rhombohedral lanthanum aluminium oxide (space group R-3c, no. 167) was studied in PBE0, where its length of lattice vector a equals 5.360 Å and its c lattice constant equals 13.072 Å. In experiments on it, a = 5.366, c = 13.109 Å (rhombohedral perovskite, single crystal, 300 K, hexagonal setting, single-crystal XRD).

PbSiO3 (space group P2/c) was studied in BLYP, where its length of lattice vector a equals 11.573 Å, its b equals 7.295 Å, its c lattice constant equals 13.457 Å and its lattice angle β equals 119.58 degrees. Measurements on PbSiO3 (P2/c) find a = 11.195, b = 7.037 Å (single crystal, single-crystal X-ray diffraction, on the paper's own axes).

chalcopyrite copper aluminium disulphide (space group I-42d, no. 122) was studied in revPBE+D3, where its length of lattice vector a equals 5.239 Å and its c lattice constant equals 10.377 Å. Measurements on CuAlS2 (I-42d) find a = 5.323 Å.

orthorhombic ZrPd (space group Cmcm, no. 63) was studied in DFT (r2SCAN), where its length of lattice vector a equals 3.369 Å, its b equals 10.413 Å and its c lattice constant equals 4.338 Å.

Within AM05, AlB2-type uranium diboride is found to have a length of lattice vector a of 3.050 Å and a c lattice constant of 3.964 Å. In the lab, it shows a = 3.131, c = 3.987 Å (AlB2 type).

Within HSE06+D3, orthorhombic strontium zirconium trioxide (space group Pnma, no. 62) is found to have a length of lattice vector a of 5.777 Å, a b of 8.124 Å and a c lattice constant of 5.730 Å. In experiments on it, a = 4.101 Å (perovskite, on the paper's own axes).

monoclinic HfB2O5 (space group P21/c, no. 14) was studied in DFT (r2SCAN), where its length of lattice vector a equals 4.379 Å, its b equals 6.898 Å, its c lattice constant equals 8.967 Å and its lattice angle β equals 90.70 degrees. When it is measured, a = 4.384, b = 6.905, c = 8.973 Å (X-ray diffraction, on the paper's own axes).

spinel ZnCr2S4 (space group Fd-3m) was studied in B3LYP, where its length of lattice vector a equals 10.156 Å. In the lab, it shows a = 9.974 Å (kalininite).

Within DFT (LDA), C15 yttrium dialuminide is found to have a length of lattice vector a of 7.736 Å. When it is measured, a = 7.843 Å (Cu2Mg type).

Ni2MnIn (space group Fm-3m) was studied in r²SCAN0, where its length of lattice vector a equals 6.093 Å. In experiments on it, a = 6.068 Å.

SrSn2Se4 (space group Fdd2) was studied in PBE+D3 (remark: it relaxed far from the starting structure), where its length of lattice vector a equals 20.918 Å, its b equals 20.994 Å and its c lattice constant equals 14.866 Å. Experimentally, SrSn2Se4 (Fdd2) has a = 21.892, b = 21.893, c = 13.547 Å (293 K, diffraction, on the paper's own axes).

Within hybrid DFT (HSE06), cubic titanium(IV) bromide (space group Pa-3, no. 205) is found to have a length of lattice vector a of 12.319 Å. Measurements on it find a = 11.3 Å (cubic, X-ray diffraction).

rock-salt RbH (space group Fm-3m) was studied in revPBE, where its length of lattice vector a equals 6.194 Å. As measured, it has a = 6.037 Å (rock salt, X-ray diffraction).

C15 HoIr2 was studied in rVV10, where its length of lattice vector a equals 7.631 Å. Experimentally, HoIr2 (Fd-3m) has a = 7.49 Å (diffraction).

half-Heusler titanium nickel stannide was studied in DFT (PBE), where its length of lattice vector a equals 5.951 Å. As measured, it has a = 5.939 Å (powder XRD).

orthorhombic niobium hemicarbide (space group Pnma, no. 62) was studied in SCAN, where its length of lattice vector a equals 10.963 Å, its b equals 3.088 Å and its c lattice constant equals 4.964 Å.

Within r²SCAN+D3, zinc blende cadmium(II) selenide (space group F-43m, no. 216) is found to have a length of lattice vector a of 6.101 Å. When it is measured, a = 6.05 Å (β (cubic)).

Within PBE+U, NiPS3 (space group C2/m) is found to have a length of lattice vector a of 5.913 Å, a b of 10.240 Å, a c lattice constant of 7.761 Å and a lattice angle β of 105.74 degrees. In experiments on NiPS3 (C2/m), a = 5.81 Å (on the paper's own axes).

CeIr2 (space group Fd-3m) was studied in r²SCAN+rVV10, where its length of lattice vector a equals 7.555 Å. In the lab, it shows a = 7.581 Å (single crystal, single-crystal X-ray diffraction).

rock salt tantalum(IV) carbide was studied in PBE0, where its length of lattice vector a equals 4.449 Å. In the lab, it shows a = 4.456 Å.

Zn2P2S6 (space group C2/m) was studied in PBE0, where its length of lattice vector a equals 5.980 Å, its b equals 10.360 Å, its c lattice constant equals 7.577 Å and its lattice angle β equals 105.51 degrees. When it is measured, a = 5.98, b = 10.347, c = 6.806 Å (295 K, powder XRD, on the paper's own axes).

Within BLYP, hexagonal close-packed rhenium is found to have a length of lattice vector a of 2.813 Å and a c lattice constant of 4.531 Å. In the lab, it shows a = 2.752, c = 4.448 Å (hcp, X-ray diffraction).

Within HSEsol, cubic Li2ZnGe (space group F-43m, no. 216) is found to have a length of lattice vector a of 6.061 Å. When it is measured, a = 6.114 Å (cubic, single crystal, 173 K, single-crystal X-ray diffraction).

Within r²SCANh, tetragonal ADA (monoammonium arsenate) is found to have a length of lattice vector a of 7.564 Å and a c lattice constant of 7.804 Å. Experimentally, it has a = 7.7, c = 7.716 Å (KDP type, 298 K).

Within r²SCAN+D3, tetragonal zinc(II) bromide (space group I41/acd, no. 142) is found to have a length of lattice vector a of 11.289 Å and a c lattice constant of 21.822 Å. In experiments on it, a = 11.389, c = 21.773 Å (diffraction).

Within DFT (r2SCAN), alpha-trimagnesium dibismuthide (space group P-3m1, no. 164) is found to have a length of lattice vector a of 4.657 Å and a c lattice constant of 7.397 Å. In experiments on it, a = 4.666, c = 7.401 Å (D5_2 (La2O3 type)).

Within PBE0, cubic PdGa (space group P213, no. 198) is found to have a length of lattice vector a of 4.910 Å. Experiment gives it a = 4.89 Å (powder X-ray diffraction).

Li2CdGeS4 (space group Pmn21) was studied in BEEF-vdW, where its length of lattice vector a equals 7.876 Å, its b equals 6.887 Å and its c lattice constant equals 6.474 Å. Measurements on it find a = 7.737, b = 6.85, c = 6.369 Å (single crystal, 295 K, single-crystal X-ray diffraction, on the paper's own axes).

Within MS2, CoCO3 (space group R-3c) is found to have a length of lattice vector a of 4.667 Å and a c lattice constant of 14.792 Å. Experimentally, CoCO3 (R-3c) has a = 4.68 Å (cobaltocalcite).

Within optB86b-vdW, monoclinic Ba2V2Te2O11 (space group P21/m, no. 11) is found to have a length of lattice vector a of 7.465 Å, a b of 7.674 Å, a c lattice constant of 9.561 Å and a lattice angle β of 93.62 degrees.

α-stannous sulfide (space group Pnma, no. 62) was studied in MS2, where its length of lattice vector a equals 11.299 Å, its b equals 4.041 Å and its c lattice constant equals 4.303 Å. Measurements on it find a = 11.19, b = 3.98, c = 4.33 Å (295 K, synchrotron powder XRD, on the paper's own axes).

Co3Al2Si3O12 garnet was studied in r²SCAN+D3 (remark: D3 may have made this false), where its length of lattice vector a equals 11.401 Å. When it is measured, a = 11.459 Å (diffraction).